crystal, space group, case, functional, remark, result, lab value
Ac₂MnO₄, "P4₂/ncm, tetragonal", -, r²SCAN, -, volumetric mass density 8.69 g/cm3; energy relative to competing phases 72 meV per atom; E_coh 6.17 eV atom⁻¹, -
Y₃GeS₂, "Immm, orthorhombic", -, r²SCAN, -, mean imaginary relative permittivity ε″ due to interband transitions in the 800–2500 nm range 4.2; spectrally averaged (700–1350 nm) volume-normalised absorption of a small nanosphere in water 15.3 μm² per μm³; spectrally averaged (400–700 nm) volume-normalised absorption of a small nanosphere in water 15.4 μm² per μm³, -
BiCoSe, "P2₁3, cubic", -, r²SCAN+rVV10, -, heat of formation -0.16 eV atom⁻¹, -
Ca₅Pb₃Zr₈O₂₄, "Pmc2₁, orthorhombic", temperature: 300, Boltzmann equation in r²SCAN, -, "mean phonon Γ/ω (r2SCAN, 300 K) 5.6 %; off-diagonal share of κ_lat at 300 K with the r2SCAN meta-GGA 68 %", -
Y₂Sc₄Si₆O₂₁, "C2, monoclinic", -, derived from first-order quasi-harmonic phonons in HSE06 (with r²SCAN's k-mesh correction), -, relaxation strength for thermoelastic damping at 300 K from HSE06 1.69 parts per thousand, -
MgNiO₂, "R3̄m, rhombohedral", "temperature: 300, mass of: Mg, mass: 58.7", "Boltzmann equation in r²SCAN+U, with Mg's mass set to 58.7", without scattering by spins, "average lattice thermal conductivity at 300 K (BTE, r2SCAN+U) with the atomic mass of one element changed 25.66 W/m-K; largest principal value of the r2SCAN+U BTE lattice thermal conductivity tensor at 300 K after mass substitution on one element 26.52 W/m-K; lattice thermal conductivity along the least conductive direction at 300 K (BTE, r2SCAN+U, atomic mass of one element modified) 25.23 W/m-K; κL,max/κL,min at 300 K with the mass of one element modified (r²SCAN+U, BTE) 1.05; average isotopically pure lattice thermal conductivity at 300 K (BTE, r2SCAN+U, atomic mass of one element modified) 26.76 W/m-K; a-axis lattice thermal conductivity at 300 K (BTE, r2SCAN+U, atomic mass of one element modified) 25.23 W/m-K", -
ZnCoSe₂, "P4̄m2, tetragonal", -, r²SCAN, -, bulk elastic modulus 65 GPa, -
L12 Fe₃Al, "Pm3̄m, cubic", -, r²SCAN, -, largest site-resolved magnetic moment 2.58 μB; Js 1.74 T; absolute value of the spin polarization at EF 48 %; energetic preference for ferromagnetism over the lowest-lying alternative ordering 136 meV per magnetic atom, "Fe3Al (Fm-3m): saturation magnetisation = 1.1 T (293 K); Fe3Al (phase not stated): ordered moment = 2.18 μB (for Fe, 0 K, site D)"
PbV4O9, P4/n, temperature: 300, Boltzmann equation in r²SCAN+U, without scattering by spins, average lattice thermal conductivity at 300 K from the Boltzmann transport equation with r2SCAN+U 4.21 W/m-K; smallest principal value of the r2SCAN+U lattice thermal conductivity tensor at 300 K 2.19 W/m-K; lattice thermal conductivity anisotropy κ_max/κ_min at 300 K (r2SCAN+U) 2.4, -
ZrSn₂O₆, "Cmmm, orthorhombic", -, r²SCAN, -, volumetric mass density 6.33 g/cm3; energy relative to competing phases 27 meV per atom; E_coh 5.72 eV atom⁻¹, -
ordered Hf₀.₅Zr₀.₅O₂, "Pmma, orthorhombic", -, G0W0 with spin-orbit coupling, -, computed Eg 6.38 eV, -
KIn₅Te₆, "P3̄m1, trigonal", -, r²SCAN+rVV10, -, average volume per atom 30.9 Å3/atom, -
Ba₂Ge, "P6̄2m, hexagonal", -, r²SCAN, -, average volume per atom 38.7 Å3/atom, Ba2Ge (Pnma): volume = 38.42 Å³/atom (diffraction)
breithauptite (NiSb), -, -, r²SCAN, -, heat of formation -0.26 eV atom⁻¹, formation enthalpy = -0.343 eV/atom (γ)
ordered MgSe₀.₅S₀.₅, "R3̄m, rhombohedral", "temperature: 300, mass of: Se, mass: 32.1", "Boltzmann equation in PET-MAD, on a structure that the potential relaxed and DFT didn't, with Se's mass set to 32.1", -, "average κL at 300 K (MLIP, BTE, one element's mass modified) 7.71 W/m-K; κL along the highest-κL direction with one element's mass modified (BTE, MLIP, 300 K) 8.51 W/m-K; smallest eigenvalue of κ_lat (MLIP, phonon BTE, T = 300 K, one element's mass altered) 7.31 W/m-K; ratio of maximum to minimum directional lattice thermal conductivity at 300 K from the Boltzmann transport equation with a machine learning potential and a modified atomic mass for one element 1.16; isotopically pure κ_lat at 300 K (orientational average, phonon BTE, machine-learned force field, mass substitution on one element) 7.97 W/m-K; mean relative phonon linewidth at 300 K (BTE, machine-learning potential, one element's mass changed) 1.91 %", -
Mg2Cu3Ga, R-3m, -, r²SCAN, -, magnetic moment per atom 0.00 μB/atom, -